Calculated properties

GGA-PBEsol predicts that GeSnO4 (C2) has a cell volume per atom of 18.6 Å³/atom.
GGA-PBEsol gives GaB2As3 (#156) an average DOS within approximately ±0.4 eV of the Fermi level of 0.116 states/eV per atom.
PBE0 gives Bi substituting for S in Y2SSe2 (P-6m2) (under -1% of biaxial strain in the (0001) plane (on the ordered crystal's own axes), 1 in 7) a computed width of the largest electronic gap close to EF of 0.767 eV and a computed highest occupied to lowest unoccupied eigenvalue gap of 0.000 eV.
Experimentally, SiO2 (amorphous) has an electron affinity of 0.9 eV (298 K). LDA predicts that the (0001) face of quartz (silicon(IV) oxide) (#154) (5.5 Å film) has an EA of 4.64 eV.
HSE gives CeZrO2S2 (R3m) a computed energy gap of 2.18 eV.
PBE+D3(BJ) predicts that a neutral vacant sulfur site in CuBiSCl2 (#63) (30-atom cell) has a maximum host-atom displacement of 0.880 Å.
As measured, PdSe2 (puckered pentagonal layered, Pbca) has a work function of 4.88 eV (film, 20 layers, Kelvin probe force microscopy). GGA-PBE gives orthorhombic palladium diselenide(100) (15.8 Å film) a work function of 4.91 eV.
GGA-PBE predicts that aluminum replacing cadmium (site 2 of 2) in Cd2MgZnTe4 (#82) (1 in 8) (remark: doubtful) has a cell spin magnetic moment of 0.250 μ_B and a highest spin moment of any atom of 0.050 μ_B.
LDA gives Hf2S2TeSe (#2) (remark: doubtful: the gap is so narrow that the bands may be inverted) a harmonic mean of the directional hole effective masses of 0.360 m_0.
GGA-PBE predicts that Bi4PO4Cl (C2/m) has a harmonic mean of the directional hole effective masses of 0.573 m_0, a modulus of rigidity (Hill average) of 31.93 GPa and a Hill-averaged Young's modulus of 78.12 GPa.
GGA-PBE gives a sheet of BaSrBi4O8 (remark: doubtful) an ionization potential of 4.88 eV.
MS2 predicts that a neutral C interstitial in Hf2TiC3 (P-3m1) (24-atom cell, from the pure elements) (remark: doubtful: it includes the strain energy of another functional's geometry) has a formation energy of 3.28 eV.
GGA-PBE predicts that a (010) film of TiSi (about 8 Å thick, with Zr for the outermost Ti) has a work function of 3.29 eV.
GGA-PBE predicts that a neutral vacant gallium site (site 4 of 4) in ordered Na0.5Li0.5Ga4 (#12) (30-atom cell, from the pure elements) (remark: doubtful: it includes the strain energy of another functional's geometry) has a formation energy of 0.46 eV.
r2SCAN0 predicts that a neutral tin-on-sulfur antisite (next to 1 Sn and 2 Zr) in Zr2TiSnS8 (#12) (24-atom cell) (remark: doubtful: the step to a band edge, which was taken from another method's bands, may not hold here) has a computed highest occupied to lowest unoccupied eigenvalue gap of 0.000 eV.
PET-OMat-S (machine-learned potential) gives Cd4MgHg3S4Se4 (#156) an elastic modulus C44 of 13.93 GPa, a highest zone-center phonon frequency of the computed cell of 320.4 1/cm and an E_mix (ref. CdMgSSe and CdHgSSe, both P3m1) of 1.771 meV/atom.
r2SCAN+D3(BJ) gives Zr3S2Se4 (#164) a lattice parameter a of 3.747 Å and a cell parameter along the c axis of 18.18 Å.
GGA-PBEsol gives a (110) film of Co2GaAl (about 8 Å thick, with In for the outermost Al) a work function of 4.67 eV.
Experimentally, undoped SrS (Fm-3m) has a band gap of 4.1 eV. GGA-PBEsol predicts that O substituting for S in rock-salt SrS (Fm-3m) (1 in 16) has a computed width of the largest electronic gap close to EF of 2.275 eV and a computed highest occupied to lowest unoccupied eigenvalue gap of 2.275 eV.
GGA-PBEsol gives h-scandium(III) nitride(11-20) (#194) (9.2 Å film) a nearest-neighbor distance averaged over all atoms of 2.077 Å, a distance between the top and bottom atomic planes of the slab of 7.289 Å and a shortest nearest-neighbor distance of 2.034 Å.
PBE+D3(BJ) gives a sheet of Ga4TeSe3 (P2/m) (1 layer) a nearest-neighbor distance averaged over all atoms of 2.491 Å, a separation of the outermost nuclei along the surface normal of 5.003 Å, a lattice parameter a of 3.860 Å and a cell length b of 6.659 Å.
GGA-PBE gives the (010) surface of MnP-type NiSi (Pnma) (6.8 Å film) a nearest-neighbor distance averaged over all atoms of 2.271 Å, a distance between the top and bottom atomic planes of the slab of 4.983 Å and a shortest nearest-neighbor distance of 2.255 Å.
GFN1-xTB (tight binding) gives Al2InP2As (#8) a modulus of rigidity (Hill average) of 27.81 GPa, a Hill-averaged Young's modulus of 73.20 GPa, a highest zone-center phonon frequency of the computed cell of 405.7 1/cm and an E_mix (ref. In3P2As and Al3P2As, both Cm) of -189.2 meV/atom.
GGA-PBEsol gives lutecium(0001) (#194) (10.7 Å film) an E_surf of 1.28 J m-2.
Experimentally, Y2O3 (cubic, Ia-3) has a mean surface energy of 1.66 J/m² (surface enthalpy). SevenNet-0 (machine-learned potential) predicts that the (11-20) surface of A-type Y2O3 (P-3m1) (3.7 Å film) has an E_surf of 1.15 J m-2.
GGA-PBE gives InGaPAs(010) (#8) (10.3 Å film) a nearest-neighbor distance averaged over all atoms of 2.450 Å, a distance between the top and bottom atomic planes of the slab of 8.937 Å and a shortest nearest-neighbor distance of 2.340 Å.
r²SCAN gives BaCaZr2O6 (I-42m) an E_mix (ref. BaZrO3 and CaZrO3, both I4/mcm) of 14.82 meV/atom.
LDA gives AlIn7Te2Se3S3 (#156) an enthalpy of formation of -0.49 eV/atom.
WC predicts that bismuth orthophosphate(001) (#63) (10.8 Å film) (remark: doubtful: it includes the strain energy of another functional's geometry) has an E_surf of 0.35 J m-2.
MACE-MPA-0 (machine-learned potential) gives In2GaAsSb2 (#44) (remark: without LO-TO splitting) an ω_max(Γ) of 204 1/cm.
GGA-PBE gives Co2AlSi2(11-20) (#164) (3.9 Å film) an average DOS within approximately ±0.2 eV of the Fermi level of 0.660 states/eV per atom.
r2SCAN+SOC predicts that iodine replacing sulfur (site 4 of 5) in zinc(II) sulfide (#8) (1 in 15) (remark: doubtful: it includes the strain energy of another functional's geometry) has an energy of substitution of 3.17 eV.